Simulation summary

Experiment gives MnCoGe (hexagonal Ni2In-type, P63/mmc) an ordered moment of 2.4 μB (for Mn, NMR). We ran HSEsol on Ni2In-type MnCoGe (+2.4% (10-10) biaxial strain) and found that its D(E) averaged from about 0.2 eV below to about 0.2 eV above EF is 0.277 states/eV per atom, its spin polarization P close to the Fermi level is -17.54 %, its largest atomic spin magnetic moment is 3.926 Bohr magnetons, its energy relative to the unstrained structure is 9.851 meV/atom and its mean in-plane stress σ∥ (positive = tensile) is 5.028 GPa. We ran PBEsol+U on EuNi3 in R-3m, rhombohedral and found that its D(E) averaged from about 0.2 eV below to about 0.2 eV above EF is 1.047 states/eV per atom, its mean Fermi speed is 2.490 10⁵ m/s, its spin polarization P close to the Fermi level is 15.99 % and its largest atomic spin magnetic moment is 6.744 Bohr magnetons. We ran DFT (PBEsol) on NaDyS2 in R-3m and found that its D(E) averaged from about 0.2 eV below to about 0.2 eV above EF is 1.471 states/eV per atom, its mean Fermi speed is 0.460 10⁵ m/s, its spin polarization P close to the Fermi level is -100 % and its largest atomic spin magnetic moment is 4.821 Bohr magnetons. We ran DFT (PBEsol) on AgNiP in P-6m2, hexagonal and found that its D(E) averaged from about 0.2 eV below to about 0.2 eV above EF is 0.659 states/eV per atom, its mean Fermi speed is 4.052 10⁵ m/s, its second-order elastic constant C11 is 218.0 GPa, its second-order elastic constant C12 is 192.3 GPa, its second-order elastic constant C13 is 93.30 GPa and its second-order elastic constant C33 is 111.5 GPa.